Simulation summary

B4 Ca3 N3 Ni4 (I4/mmm) by r²SCAN → energy of the cheapest swap of two unlike atoms 3.02 eV
fcc Cu by r²SCAN+D4 → volume 11.3 Å³/atom; vs experimental value: volume 11.60 Å³/atom (diffraction)
Ca7HgHf12O32 (Cm) by r²SCAN → net moment 0.00 μB/atom
Co13 In5 Sc36 (C2/m) by r²SCAN → density 4.53 g/cm³, energy above competing phases 14 meV/atom, cohesive energy 4.31 eV/atom, states at Fermi level 0.72 per eV per atom
K2 Re3 S6 (C2/c) by r²SCAN+rVV10 → energy of the cheapest swap of two unlike atoms 6.88 eV
Cr1 Li2 O3 (C2/c) by r²SCAN+U → density 3.19 g/cm³, energy above competing phases 3 meV/atom
Fe3 Si1 W2 (P6_3/mmc) by r²SCAN → volume 12.6 Å³/atom
Al1 Au2 Ti1 (Fm-3m), (110) face by r²SCAN+rVV10 → work function 4.69 eV